DFT results

| Formula | Symmetry | Case | measured | Functional | Remark | Result |
|---|---|---|---|---|---|---|
| cubic GeS2 | Pa-3 | - | GeS2 (phase not stated): formation enthalpy -125.4 kJ/mol (298 K) | optB88-vdW | doubtful: it includes the strain energy of another functional's geometry | formation energy -0.08 eV/atom |
| hexagonal KO | P-62m | - | - | HSE12 | - | calculated band gap 4.62 eV |
| tetragonal Al2ZrSi | I4/mmm | - | - | HSE06 hybrid DFT | - | bulk modulus 120 GPa |
| TiNbRh4Al2 | Pmm2 | on the lattice of TiNbCo4Al2 | - | r2SCAN meta-GGA | doubtful: the average over energy may be far from the value at the Fermi level itself, and can even change the other way | density of states within about 0.2 eV of the Fermi level 0.586 states/eV per atom |
| rhombohedral ZnMgSSe | R3m | biaxial ε∥ = -1.5%, (10-10) plane | - | r2SCAN meta-GGA | - | static dielectric constant 7.8 |
| tetragonal Al5IrTi | P4/mmm | - | - | DFT-LDA | - | density of states within about 0.2 eV of the Fermi level 0.436 states/eV per atom |
| cubic ZrRh | Pm-3m | - | - | HSE12s | without LO-TO splitting | highest zone-center phonon frequency 152 cm-1 |
| tetragonal MgNaBN2 | I-4m2 | under uniaxial strain of -1.5% in the [001] direction | - | GGA-PBEsol | - | lowest optical phonon at the zone centre (negative if imaginary) 167.1 cm⁻¹; mean electronic relative permittivity 3.107; long-wavelength refractive index (mean over directions) 1.762; birefringence (extraordinary less ordinary index) 0.228 |
| monoclinic Cd2Be2Se3S | Cm | - | - | GGA-PBEsol | - | lowest optical phonon at the zone centre (negative if imaginary) 38.31 cm⁻¹; mean electronic relative permittivity 6.793; long-wavelength refractive index (mean over directions) 2.606 |
| rhombohedral AuAg3Te2 | R32 | - | AuAg3Te2 (I4132): volume 23.37 Å³/atom (diffraction) | r2SCAN meta-GGA | - | volume 29.1 Å³/atom |
| rhombohedral Na2SiSeO6 | R3 | +2.25% biaxial strain parallel to (11-20), zero out-of-plane strain | - | HSE06 hybrid DFT | - | calculated band gap 4.80 eV |
| Mg3Pt2Au | P4/mmm | +1.5% biaxial strain in the (110) plane, other dimensions held | - | r2SCAN meta-GGA | - | mean distance to the nearest neighbour 2.758 Å; shortest distance from Pt to its first shell of neighbours 2.728 Å; longest distance from Pt to its first shell of neighbours 3.049 Å |
| tetragonal TaHfYO6 | P42nm | - | - | GGA-PBEsol | - | formation energy -3.34 eV/atom |
| monoclinic Mg2Sb3As | C2 | - | - | GGA-PBEsol | - | formation energy -0.19 eV/atom |
| monoclinic AuNaRb3ICl2 | Pm | - | - | PBEsol+D3 | - | calculated smallest direct gap 3.100 eV |
| rhombohedral CaPS3 | R-3 | - | - | PET-OMAD-S+D3(BJ) (machine-learned potential) | - | volume 21.4 Å³/atom |
| orthorhombic MoSi | Cmcm | - | - | r2SCAN meta-GGA | - | volume 14.0 Å³/atom |
| rhombohedral MgPb3S3Se | R3m | - | - | GGA-PBEsol | - | elastic constant C33 95.53 GPa; elastic constant C44 45.32 GPa; Poisson's ratio (Hill average) 0.288; longitudinal speed of sound in a polycrystal 3.819 km/s; transverse speed of sound in a polycrystal 2.085 km/s; elastic Debye temperature 239.1 K |
| monoclinic La4S2TeSeH4 | C2/m | biaxial ε∥ = +0.8%, (001) plane | - | r2SCAN meta-GGA | - | lowest optical phonon at the zone centre (negative if imaginary) 80.93 cm⁻¹; mean electronic relative permittivity 7.279; long-wavelength refractive index (mean over directions) 2.698 |
| HfSiC2 | Pmc21 | - | - | r2SCAN meta-GGA | - | hole mass (harmonic mean over directions) 0.444 m_e |
| Ca2ScAuO6 | Fm-3m | - | - | GGA-PBEsol | - | volume 12.3 Å³/atom |
| orthorhombic Ta2MgO6 | Amm2 | - | Ta2MgO6 (P42/mnm): static permittivity 30.3 (ceramic, at microwave frequencies) | GGA-PBEsol | - | static dielectric constant 6.3 |
| low quartz (SiO2) | - | +2% biaxial strain parallel to (0001), zero out-of-plane strain | - | r2SCAN meta-GGA | - | energy relative to the unstrained cell 2.767 meV/atom; mean in-plane stress, positive in tension 1.697 GPa |
| tetragonal TaNO | I41md | - | TaNO (P21/c): highest zone-centre phonon 835 cm⁻¹ (powder, Raman at ambient conditions) | GGA-PBEsol | without LO-TO splitting | highest zone-center phonon frequency 779 cm-1 |